Simulation summary

Crystal & Space group & Case & Functional & Cell volume per atom [Å3/atom] & observed \\
\hline
1T-HfSe2 & P-3m1 & uniaxial strain ε = -1.6% along [11-20] & r²SCAN+D3(BJ) & 24.8 & - \\
NbS4Tl3 & I-43m & - & PET-OMAD-S (machine-learned potential) & 27.2 & - \\
BiCa2MgSb & Cmc2_1 & - & WC & 29.5 & - \\
AlSb & F-43m & +0.8% biaxial strain in the (110) plane & WC & 29.9 & unstrained AlSb (F-43m): volume 28.86 Å³/atom (diffraction) \\
Al4As4Ga3P3 & R3m & - & GFN1-xTB (tight binding) & 22.2 & - \\
Ag2CuSn & I4/mmm & - & DFT-PBEsol & 16.8 & - \\
Cu4ScSn & F-43m & - & optB88-vdW & 15.1 & - \\
C3N6Y2 & C2/m & - & DFT-PBEsol & 12.5 & - \\
BPt & I4/mmm & - & BLYP & 14.4 & BPt (P63/mmc): volume 9.91 Å³/atom (diffraction) \\
LiCo2Ge & Fm-3m & - & DFT (LDA) & 10.2 & volume 11.41 Å³/atom (diffraction) \\
S5SeTaZr2 & P3m1 & - & BEEF-vdW & 23.7 & - \\
MgSnAsSb & R3m & - & DFT-r2SCAN & 30.9 & - \\
ordered ZnS0.75Se0.25 & P-4m2 & under an applied pressure of 4 GPa & r²SCAN+D4+SOC & 19.2 & - \\
LiO4SbZn & I-4 & - & DFT-HSE06 & 14.2 & - \\
CdI2-type HfS2 & - & under an applied pressure of 1 GPa & r²SCAN+D3(BJ) & 21.6 & - \\
CaGeIn2Si & C2/m & - & DFT-PBEsol & 24.0 & - \\
RbScGeBr6 & P312 & - & PET-OMat-S (machine-learned potential) & 38.0 & - \\
AuCuY2 & Fm-3m & - & DFT-PBEsol & 21.3 & - \\
Nb3N & P-6m2 & - & optB88-vdW & 15.2 & - \\
As5BGa4 & I-4m2 & uniaxial strain ε = -2% along [100] & DFT-PBEsol & 20.4 & - \\
BeHSbSr & P3m1 & - & DFT-r2SCAN & 19.2 & - \\
O8Si2TiZr & Immm & - & DFT-r2SCAN & 9.7 & - \\
AgGe2PdSr & I-4m2 & - & r²SCAN+SOC & 20.5 & - \\
CdO6Zn5 & P31m & - & DFT-PBEsol & 12.4 & - \\